DFT-r2SCAN run on Mn2Fe2PdNi3 (110) surface (P4/mmm, No. 123), 3.7 Å film finished: magnetic moment = 2.17 μB per atom
PBEsol+SOC run on Ce2Ni2Sn (Immm, No. 71) finished: magnetic moment = 0.11 μB per atom
DFT-HSE06 run on elpasolite K2NaCrF6 (110) surface, 11.7 Å film finished: magnetic moment = 0.30 μB per atom
DFT (LDA) run on NiCo2Se4 (010) surface (C2/m, No. 12), 5.3 Å film finished: magnetic moment = 0.12 μB per atom
DFT-PBEsol run on Fe3RhCo2 (110) surface (P4/mmm, No. 123), 8.1 Å film finished: magnetic moment = 2.18 μB per atom
BEEF-vdW run on CaMnCl6 (C2, No. 5), free-standing 2D crystal, 2 layers finished: magnetic moment = 0.38 μB per atom
HSEsol run on Mn4OsGe (Cmmm, No. 65) finished: magnetic moment = 2.51 μB per atom
PBEsol+SOC run on Ru2Co3 (Immm, No. 71) finished: magnetic moment = 0.91 μB per atom
DFT-HSE06 run on ZrMnP (010) surface (Pnma, No. 62), 5.4 Å film finished: magnetic moment = 1.04 μB per atom
PBEsol+SOC run on holmium nickel borocarbide (HoNi2B2C) (I4/mmm, No. 139) finished: magnetic moment = 0.58 μB per atom; vs experiment: saturation moment per atom 1.667 μB (single crystal, in a saturating field, 2 K, SQUID magnetisation)
DFT-PBEsol run on NiCu2Al2, (0001) slab, about 10 Å thick (on the ordered crystal's own axes), with Mg for the outermost Al finished: magnetic moment = 0.02 μB per atom
HSEsol run on Ag2PdCoF6 (110) surface (P-1, No. 2), 9.6 Å film finished: magnetic moment = 0.30 μB per atom